Computed values

| compound | symmetry | case | method | remark | calculated band gap [eV] | experimental value |
|---|---|---|---|---|---|---|
| AgYSeTe | R-3m, #166 | keeping the LaAgSeTe lattice | DFT-HSE06 | - | 2.3 | - |
| B-tantalum pentoxide | - | - | GLLB-SC | - | 5.6 | Ta2O5 (phase not stated): band gap 3.9 eV |
| Mg6SeS2Te3 | P31m, #157 | (0001)-plane biaxial strain: +1%, cell clamped out of plane | DFT-r2SCAN | - | 2.2 | - |
| HfNb4N5 (hafnium niobium nitride) | C2/m, #12 | - | DFT-r2SCAN | - | 0.0 | - |
| PtCuF4 (platinum copper fluoride) | Immm, #71 | +3% uniaxial strain parallel to [100] | DFT-HSE06 | - | 0.0 | - |
| La2TiN2Te2 | I4/mmm | - | DFT-r2SCAN | - | 0.2 | - |
| ZrS2 | - | sheet | DFT-PBEsol | - | 1.0 | - |
| ZrNbN (zirconium niobium nitride) | P4/nmm, #129 | - | vdW-DF-cx | - | 0.0 | - |
| MoWAs2Br2 | P3m1, #156 | (0001)-plane biaxial strain: +2%, cell clamped out of plane | evGW0@PBEsol | - | 0.9 | - |
| Pt5Ag | P-62m | - | DFT (LDA) | - | 0.0 | - |
| Mo4VN4 (molybdenum vanadium nitride) | I4/m, #87 | - | DFT-HSE06 | - | 0.0 | - |
| silicon diselenide | Ibam, #72 | +0.75% uniaxial strain parallel to [100] | r²SCAN+rVV10 | - | 2.3 | unstrained SiSe2 (phase not stated): band gap 2.4 eV |
| Ga4NP2As | P3m1 | P3m1 order with 30% unlike pairs | DFT-r2SCAN | - | 0.0 | - |
| Po3AsP | P2/c, #13 | - | HSE12s | - | 0.0 | - |
| B20 manganese monosilicide | - | +1.5% uniaxial strain parallel to [001] | EV93 | - | 0.0 | unstrained MnSi (P213): band gap 0 eV (a metal, no gap) |
| Li2AgAuAs4 (lithium silver gold arsenide) | P1, #1 | - | DFT-HSE06 | - | 0.6 | - |
| Al2Ga2NAs3 | P3m1 | - | DFT-HSE06 | - | 0.0 | - |
| Li9NTe3 | Pm-3m, #221 | - | DFT-HSE06 | - | 2.7 | - |
| Mg3Cd2Zn3O8 (magnesium cadmium zinc oxide) | Cm, #8 | - | DFT-PBEsol | - | 0.6 | - |
| HfSiGe2O8 | C2/m | C2/m order with 33% unlike pairs | DFT-HSE06 | - | 3.5 | - |
| TmAuGe (thulium gold germanide) | P6_3mc, #186 | - | HISS | - | 0.0 | - |
| Pb2SnS3 (lead tin sulfide) | Amm2, #38 | - | DFT-HSE06 | - | 1.2 | - |
| Rb4ZnCdGeSn | Cm, #8 | - | r²SCANh | - | 0.9 | - |
| digallium pentatelluride | I4/m, #87 | uniaxial [100] strain of +3%, laterally clamped | GW (G0W0@HSE06) | - | 1.9 | Ga2Te5 (I4/m): smallest direct gap 1.36 eV (film, optical absorption corrected for scattering) |
| TiHfAsSb | P3m1, #156 | P3m1 atomic arrangement with 12% mixed pairs | DFT-HSE06 | - | 0.0 | - |
| CaAu4As2 (calcium gold arsenide) | R-3m, #166 | keeping the CaAu4Sb2 lattice | SOGGA | - | 0.0 | - |
| tungsten diselenide | P-6m2, #187 | - | r²SCAN+rVV10 | - | 1.2 | WSe2 (phase not stated): band gap 1.2 eV (indirect, bulk, p-type) |
| neon | Fm-3m, #225 | - | HSE06+D3 | doubtful: the pseudopotential, basis or grid may have caused an error | 14.7 | Ne (Fm-3m): band gap 21.58 eV (at an unstated temperature, by optical transmission, on a film) |
| Ba3CoV2O9 | P-3m1 | - | DFT-r2SCAN | doubtful | 0.4 | - |
| barium hexafluoronickelate(IV) | R-3m, #166 | (0001) plane strained biaxially by +4.5% | DFT-HSE06 | - | 4.1 | - |
| Hf3SnSe8 (hafnium tin selenide) | R-3m, #166 | - | DFT-PBEsol | - | 0.0 | - |
| MoCoSi | F-43m | - | DFT-PBEsol | - | 0.0 | - |